Computed values

| formula | space group | case | functional | result | lab value |
|---|---|---|---|---|---|
| CuLu3GeS7 | P63 | P = 10 GPa | DFT-HSE06 | computed band gap 2.8 eV | - |
| Sr2MgBi2 | Cmc21 | - | DFT-PBEsol | lattice constant a 4.863 Å; lattice constant b 18.06 Å; lattice constant c 7.904 Å; density 5.911 g/cm³; mean distance to the nearest neighbour 3.097 Å | - |
| SnCuRuSc | F-43m | - | DFT-PBEsol | lowest optical phonon at the zone centre (negative if imaginary) 117.0 cm⁻¹ | - |
| NbCuO3 | R-3 | - | DFT-PBEsol | median energy of the optical transitions 2.401 eV | - |
| silver phosphate (Ag3PO4) | P-43n | under biaxial strain of +1.5% in the (001) plane | DFT-HSE06 | onset of strong absorption (10 per μm) 5.128 eV; reflectance at 589 nm 8.621 %; refractive index at 589 nm 1.831; extinction coefficient at 589 nm 0.009; refractive index at 193 nm 2.154; extinction coefficient at 193 nm 0.463 | unstrained Ag3PO4 (cubic H2_1, P-43n): refractive index = 1.975 (at 589 nm) |
| InGaP2 | P3m1 | -3% biaxial strain in the (0001) plane | DFT-HSE06 | mean electron effective mass 0.13 m_e | InGaP2 (alloy, F-43m): electron mass = 0.092 m_e (film, optically detected cyclotron resonance) |
| NiIr8 | I4/mmm | ε_[100] = +0.75%, uniaxial | GFN1-xTB (tight binding) | energy relative to the unstrained cell 0.645 meV/atom; uniaxial stress, positive in tension 1.514 GPa | - |
| InZr6Hf | Amm2 | ε_[001] = +1.6%, uniaxial | DFT-PBEsol | density of states within about 0.4 eV of the Fermi level 1.233 states/eV per atom; energy relative to the unstrained cell 1.766 meV/atom; uniaxial stress, positive in tension 1.459 GPa | - |
| Li3Zr2Hf | I4/mmm | - | PET-OMAD-S (machine-learned potential) | volume 18 Å³/atom | - |
| SnGaNi12Fe2 | I4/mmm | - | MS-B86bl | density of states within about 0.4 eV of the Fermi level 0.584 states/eV per atom; spin polarisation near the Fermi level -43.94 %; largest spin moment on one atom 3.078 μB | - |
| ZrHf2Se3Te3 | P3m1 | at the lattice parameters of Hf2TiSe3Te3 | rev-vdW-DF2 | density of states within about 0.2 eV of the Fermi level 0.277 states/eV per atom | - |
| AlCuCo | P3m1 | - | DFT-HSE06 | density of states within about 0.2 eV of the Fermi level 0.280 states/eV per atom; spin polarisation near the Fermi level -18.80 %; largest spin moment on one atom 2.053 μB | - |